Computed values

Compound & Symmetry & experiment & Functional & Remark & Computed band gap [eV] \\
\hline
FeCoLa$_2$Sr$_2$O$_8$ & Pm, no. 6 & - & HSE & - & 1.74 \\
Y$_4$ZnC$_2$Bi & P-6m2, no. 187 & - & r²SCAN & - & 0.00 \\
sodium manganese chromium sulfide Na$_4$Mn$_3$CrS$_8$ & C2/m, no. 12 & - & HSE & - & 0.09 \\
strontium yttrium fluoride Sr$_2$YF$_8$ & P-1, no. 2 & - & r²SCAN & - & 0.75 \\
In-Sn-Bi compound In$_9$Sn$_2$Bi & P4/mmm, no. 123 & - & r²SCAN & - & 0.00 \\
Na$_2$ICl & R-3m, no. 166 & - & HSE & - & 4.26 \\
Li2CdPb & F-43m & - & HSE & - & 0.00 \\
potassium praseodymium zirconium sulfide K$_3$Pr$_3$ZrS$_8$ & R-3m, no. 166 & - & r2SCAN+rVV10 & 4f levels left out & 2.13 \\
Cs3CaMg2Cl9 & P-3m1 & - & HSE & - & 6.38 \\
Ca-La-Rh-Cu compound CaLaRhCu & Amm2, no. 38 & - & r²SCAN & - & 0.00 \\
Tl$_2$GeBr$_2$F$_2$ & I4/mmm, no. 139 & - & r²SCAN & - & 2.61 \\
HgH4Se & P-1 & - & HSE & - & 0.00 \\
Cu$_2$Bi$_2$SrO$_4$Te$_2$ & I4/mmm, no. 139 & - & HSE & - & 0.00 \\
2H-zinc(II) selenide & - & band gap 2.8 eV (wurtzite, 300 K, direct) & HSE & - & 2.46 \\
hexagonal lanthanum(III) bromide & - & band gap 5.9 eV & HSE & - & 4.64 \\
Au$_2$TeSe & Cm, no. 8 & - & HSE & - & 0.00 \\
potassium gallium aluminum selenide K$_2$GaAlSe$_4$ & I-4, no. 82 & - & HSE & - & 3.22 \\
Ca2CoIrO6 & P21/c & - & HSE & - & 1.49 \\
francium potassium bromide Fr$_2$KBr$_3$ & P-3m1, no. 164 & - & HSE & - & 5.10 \\
lithium chromium uranium sulfide Li$_3$CrU$_2$S$_6$ & P-1, no. 2 & - & HSE & - & 0.71 \\
C$_8$H$_4$Cl$_{12}$CuN$_6$ & P-1, no. 2 & - & r2SCAN+rVV10 & - & 1.76 \\
19H-silicon carbide & P3m1, no. 156 & SiC (phase not stated): band gap 2.3 eV (298 K, one of two polymorphs) & GW (G0W0 from r2SCAN) & - & 3.24 \\
rubidium strontium manganese fluoride Rb$_3$SrMn$_2$F$_9$ & P-3m1, no. 164 & - & HSE & - & 5.15 \\
Hf7N8 & P-1 & - & HSE & - & 0.00 \\